Computed values

DFT-r2SCAN run on Hf4NiP (P4/mcc) finished: cell volume per atom = 17.8 Å³/atom
DFT-PBEsol run on Ga7P6Sb (R3m, #160) finished: cell volume per atom = 21.2 Å³/atom
DFT-HSE06 run on NpIr2Si2 (P4/nmm, #129), +0.75% strain applied along the [001] axis (remark: not the ground state) finished: cell volume per atom = 16.8 Å³/atom
rVV10 run on SnMoS2Se2 (Pm, #6), P = 4 GPa finished: cell volume per atom = 21.5 Å³/atom
DFT-PBEsol run on ordered Sn0.375Ge0.25Si0.375 (P3m1, #156), P = 1 GPa finished: cell volume per atom = 25.3 Å³/atom
DFT-PBEsol run on Ag4CuAuNb2Te8 (I-4m2, #119) finished: cell volume per atom = 29.7 Å³/atom
DFT-HSE06 run on fergusonite LuNbO4 (C2/c, #15), -2% strain applied along the [010] axis finished: cell volume per atom = 11.7 Å³/atom
DFT-PBEsol run on Al6N2P3As (P3m1, #156), (0001)-plane biaxial strain: -1% finished: cell volume per atom = 17.0 Å³/atom
DFT-r2SCAN run on PdPt2Sb2 (R-3m, #166), +2% strain applied along the [11-20] axis finished: cell volume per atom = 20.0 Å³/atom
DFT-r2SCAN run on MnFeGe (P6_3/mmc, #194), P = 9 GPa (remark: doubtful) finished: cell volume per atom = 12.4 Å³/atom
DFT (LDA) run on Fe2Si (P-3m1, #164), (0001)-plane biaxial strain: -1% finished: cell volume per atom = 10.0 Å³/atom
r2SCAN+D3(BJ) run on TiS2Br2 (C2/m, #12) finished: cell volume per atom = 23.9 Å³/atom
MACE-MPA-0 (machine-learned potential) run on TaNb2Si2 (P4/mbm, #127) finished: cell volume per atom = 15.7 Å³/atom
DFT (LDA) run on ordered Hg0.5Zn0.5S0.5Se0.5 (R3m, #160), (0001)-plane biaxial strain: +3% finished: cell volume per atom = 23.9 Å³/atom
DFT-r2SCAN run on Ga4NP2As (Pmm2) finished: cell volume per atom = 18.3 Å³/atom
rVV10 run on C10H6As4O4 (Fmmm, #69), (001)-plane biaxial strain: -2.4% finished: cell volume per atom = 14.4 Å³/atom
HSEsol run on LaSb2 (P4/nmm, #129) finished: cell volume per atom = 29.3 Å³/atom
DFT-PBEsol run on CoIr3Ge2 (P-6m2, #187), P = 2 GPa finished: cell volume per atom = 13.5 Å³/atom
DFT-HSE06 run on SrCdTi2N4 (P4mm, #99) finished: cell volume per atom = 13.7 Å³/atom
DFT-HSE06 run on alpha-NbO2, P = 3 GPa finished: cell volume per atom = 11.5 Å³/atom; vs measured: NbO2 (I41/a) at ambient pressure: volume = 11.59 Å³/atom (diffraction)
DFT-PBEsol run on MnIr4Al5 (P4/mmm, #123) finished: cell volume per atom = 13.1 Å³/atom
r2SCAN+SOC run on Ta2Nb3Ti2 (R-3m, #166) finished: cell volume per atom = 17.7 Å³/atom
PET-MAD-S 1.6 (machine-learned potential) run on B19 MoRh (Pmma, #51) finished: cell volume per atom = 14.5 Å³/atom
DFT-HSE06 run on TlSbTe2 (R3m, #160) finished: cell volume per atom = 34.3 Å³/atom; vs measured: TlSbTe2 (R-3m): volume = 32.93 Å³/atom (diffraction)